DFT results

SnSiC2 [P63mc], (10-10) surface, 14.5 Å film; r²SCAN; calculated band gap 0.0 eV
BiSbSe2I2 [P21/m], sheet, 2 layers; HSEsol; calculated band gap 2.0 eV
Ca2NH(11-20) slab [#164], film 10.4 angstroms in thickness; HSE06@PBE; calculated band gap 1.7 eV
In4AlGaAs6(010) slab [#8], film 12.6 angstroms in thickness; r²SCAN; calculated band gap 1.1 eV
HfZrSn2Si4O16 [#115]; HSEsol; calculated band gap 4.2 eV
NaBiTe2 [R-3m], (11-20) surface, 4.5 Å film; GGA-PBE; calculated band gap 1.5 eV
MgO(001) slab [#225], film 16.8 angstroms in thickness; GGA-PBE; calculated band gap 3.7 eV; vs expt.: bulk MgO (Fm-3m): band gap = 7.83 eV
Zr4CN3 [#10]; revTPSS; calculated band gap 0.0 eV
hexagonal Li3Sb [P63/mmc], (0001) surface, 4.2 Å film; RPBE+D3; calculated band gap 1.1 eV; vs expt.: bulk Li3Sb (α, Na3As type, P63/mmc): band gap = 1.0 eV (thermal gap, approximate)
K2SiF6, (110)-oriented film, roughly 12 Å in thickness, outermost F sites occupied by Br; DFT-LDA; calculated band gap 1.4 eV
Cd5Se2Te3 [Cm], (010) surface, 6.9 Å film; HSE; calculated band gap 2.2 eV; vs expt.: bulk CdSe0.4Te0.6 (alloy): band gap = 1.32 eV (minimum of gap versus composition)
SnPtTe4 [#74]; r²SCAN; calculated band gap 0.0 eV
Ge2SeS [#26]; rev-vdW-DF2; calculated band gap 0.9 eV; vs expt.: Ge2SeS (alloy, Pnma): band gap = 1.38 eV (polarised absorption and photoreflectance)
alpha-MgCl2 [R-3m], sheet, 4 layers; DFT-LDA; calculated band gap 5.2 eV; vs expt.: bulk MgCl2 (R-3m): band gap = 9.2 eV
Ga2TeSe [#160]; DFT-LDA; calculated band gap 0.3 eV; vs expt.: GaTe0.5Se0.5 (alloy, monoclinic, C2/m): band gap = 1.8 eV (nanostructure, photoluminescence)
Ca2Si2As3Br3 [#8]; PBE0 (remark: doubtful: the step to a band edge, which was taken from another method's bands, may not hold here); calculated band gap 0.0 eV